Calculated properties

Compound & Space group & System & experiment & Theory & Remark & Result \\
\hline
eitelite Na2MgC2O6 & - & P = 5 GPa & - & PBE & - & CBM effective mass 1.24 m_e \\
fluorite-type Al2Cu & - & biaxially strained by -3% in the (001) plane, cell otherwise fixed & - & PBEsol & doubtful & average in-plane stress (tensile positive) -8.506 GPa \\
Sr2HfTiO6 & Fm-3m, No. 225 & biaxially strained by +2% in the (001) plane, cell otherwise fixed & - & PBEsol & - & average in-plane stress (tensile positive) 7.878 GPa \\
thenardite (anhydrous sodium sulfate) & Fddd, No. 70 & biaxially strained by +3% in the (001) plane, cell otherwise fixed & - & rSCAN & - & CBM effective mass 0.53 m_e \\
elemental silicon & C2/m, No. 12 & - & Si (Fd-3m): volume = 20.02 Å³/atom (300 K, diffraction) & SCC-DFTB (tight binding) & - & mean atomic volume 21.2 Å^3/atom \\
Y3ScCu4 & Im-3m & +0.5% biaxial strain in the (111) plane & - & r2SCAN & - & lattice constant a 6.834 Å; crystal density 5.889 g/cc; average nearest-neighbour interatomic distance 2.941 Å; shortest bond length from Sc to its first coordination sphere 2.941 Å; largest Sc–ligand distance in the first coordination shell 2.965 Å; strain component in the direction normal to (111) -0.396 % \\
TaVO5 & Pmn2_1, No. 31 & - & TaVO5 (Pnma): volume = 16.19 Å³/atom (diffraction) & PET-OMAD-S (machine-learned potential) & - & mean atomic volume 12.9 Å^3/atom \\
CoFe & Cmm2 & +1.5% biaxial strain in the (010) plane & unstrained CoFe (phase not stated): density = 8.3 g/cm³ (Permendur, nominal 50% Co) & PBEsol & - & lattice constant a 2.825 Å; unit-cell edge length b 3.913 Å; lattice parameter c 12.00 Å; crystal density 8.618 g/cc; average nearest-neighbour interatomic distance 2.413 Å; shortest bond length from Co to its first coordination sphere 2.413 Å \\
TiTaNbCo9 & Amm2, No. 38 & - & - & PET-OMat-S (machine-learned potential) & without LO-TO splitting & highest Γ-point phonon frequency 264 1/cm \\
indium(III) phosphate & I4_1/amd, No. 141 & - & InPO4 (orthorhombic, Cmcm): density = 4.828 g/cm³ & PBEsol & - & crystal density 5.244 g/cc; average nearest-neighbour interatomic distance 1.662 Å; lattice constant a 6.708 Å; lattice parameter c 5.905 Å; ⟨d⟩ from the In site to its 8 NNs 2.255 Å \\
Ge4Si3C & Pm & - & - & LDA & - & ΔE_f 0.30 eV per atom \\
BaSn2PAs & P4mm, No. 99 & using the BaZn2PAs cell parameters & - & PBEsol & - & density of electronic states g(E) within roughly 0.2 eV on either side of the Fermi level 0.619 states/eV per atom \\